Calculated properties

- MnCoPdNi [Pmm2], (110) surface, 8.5 Å film: GGA-PBE density of states within about 0.2 eV of the Fermi level 0.926 states/eV per atom, spin polarisation near the Fermi level -52.60 %, largest spin moment on one atom 3.680 μB
- NiAl5 [Cmmm], neutral Al vacancy (site 1 of 3), 36-atom cell: GGA-PBE density of states within about 0.4 eV of the Fermi level 0.430 states/eV per atom
- GaInN2 [Cm, #8], P on the N site (site 6 of 6), 1 in 18: GGA-PBE substitution energy 1.10 eV
- LaPd2Sb2 [P4/nmm], (100) surface, 9.3 Å film: PET-OMat-S (machine-learned potential) surface energy 0.68 J/m²
- α-Pd3Mg [I4/mmm, #139]: r²SCAN lattice constant a 3.930 Å, lattice constant c 15.76 Å; vs measured: a = 3.923, c = 15.653 Å (powder X-ray diffraction)
- eta2-CuAl, Zn on the Cu site (site 2 of 3), 20% Zn: r²SCAN (remark: doubtful: two programs disagree under PBEsol) change in volume per atom 2.821 %
- TaZrN2 (10-10) surface [P-3m1, #164], 10.4 Å film: GGA-PBEsol density of states within about 0.2 eV of the Fermi level 0.469 states/eV per atom
- AgAlTe2 [I-42d], (110) surface, 6.6 Å film: HSE06@PBE theoretical smallest direct gap 1.240 eV; vs measured: bulk AgAlTe2 (chalcopyrite, I-42d): band gap 2.27 eV (300 K)
- Pt4Ru [I4/mmm, #139]: GGA-PBE bulk modulus 263 GPa
- SiSn [Pmma, #51], S on the Sn site, 1 in 16: GGA-PBE substitution energy -0.79 eV
- Y2Si3N4O3 (100) surface [P-421m, #113], 11.5 Å film: LAK (remark: doubtful: it includes the strain energy of another functional's geometry) surface energy 2.74 J/m²
- Sb2SeTe2 [R3m]: PBE+D3(BJ) volume 29.5 Å³ per atom; vs measured: Sb2SeTe2 (R-3m): volume 30.32 Å³/atom (302 K, diffraction)
- zinc-blende ZnO (110) surface, 8.0 Å film: HSE06@PBE ionization energy 7.39 eV; vs measured: ZnO (P63mc): ionisation energy 7.92 eV
- GaAl3InSb5 [Pm, #6]: PET-OMat-S (machine-learned potential) volume 31.4 Å³ per atom
- B2 TiZn [Pm-3m], neutral Ti vacancy, 32-atom cell, Ti-rich: MACE-MPA-0+D3(BJ) (machine-learned potential) formation energy 2.09 eV
- w-boron nitride (11-20) surface [P63mc, #186], 3.8 Å film: GGA-PBE electron affinity 4.03 eV; vs measured: BN (cubic, F-43m): electron affinity -0.3 eV
- MoWP3As [Cm, #8], neutral As monovacancy, 36-atom cell, from the pure elements: r²SCAN (remark: doubtful: it includes the strain energy of another functional's geometry) formation energy 1.54 eV
- W2GeSi3 [Pm, #6], neutral W monovacancy (next to 1 Ge and 9 Si), 24-atom cell: GGA-PBEsol density of states within about 0.4 eV of the Fermi level 0.142 states/eV per atom
- Zr2SrBaO6 [I-42m, #121]: AM05 theoretical widest gap near the Fermi level 3.331 eV, theoretical gap between filled and empty levels 3.331 eV
- Fe (iron), (111) surface slab, about 8 Å thick, with Ru for the outermost Fe: GGA-PBEsol work function 5.18 eV
- SnNiAg2 (100) surface [P4/nmm, #129], 8.3 Å film: LDA (remark: doubtful: it includes the strain energy of another functional's geometry) surface energy 1.23 J/m²
- AlGaP2 (11-20) surface [R3m, #160], 11.7 Å film: PBE+D3(BJ) ionization energy 5.53 eV
- B2 NiAl [Pm-3m], (110) surface, 4.1 Å film: GGA-PBE work function 4.77 eV; vs measured: work function 4.8 eV (single crystal, (110) face)
- Pb2SeTe [R-3m], (11-20) surface, 6.7 Å film: GGA-PBE (remark: doubtful: it includes the strain energy of another functional's geometry) surface energy 0.43 J/m²
- SnGeSi6 [P-42m]: r²SCAN theoretical widest gap near the Fermi level 0.323 eV, theoretical gap between filled and empty levels 0.323 eV
- BiSbSe2Te, free-standing 2D crystal: GGA-PBEsol electron affinity 4.80 eV
- GeSnO4 (001) surface [P21/c, #14], 10.3 Å film: revPBE ionization energy 6.88 eV
- Li2GeO3 (lithium metagermanate) [Cmc21, #36], (110) slab, 14.3 Å film: RPBE (remark: doubtful: it includes the strain energy of another functional's geometry) surface energy 0.89 J/m²
- rock-salt PbSe [Fm-3m], (001) surface, 15.6 Å film: LDA theoretical smallest direct gap 0.495 eV; vs measured: bulk PbSe (rocksalt, Fm-3m): smallest direct gap 0.29 eV (300 K)
- AgInTe2 (silver indium telluride) [R-3m, #166], (11-20) slab, 8.4 Å film: GGA-PBEsol surface energy 0.44 J/m²
- BiSbSeTe2 [P-1, #2], neutral Se monovacancy, 30-atom cell, from the pure elements: r2SCAN+D4 (remark: doubtful: it includes the strain energy of another functional's geometry) formation energy 2.00 eV
- Ga [Cmce], (001) surface, 11.6 Å film: GGA-PBEsol (remark: doubtful: it includes the strain energy of another functional's geometry) surface energy 0.71 J/m²; vs measured: Ga (Cmce): mean surface energy 0.767 J/m² (283 to 293 K)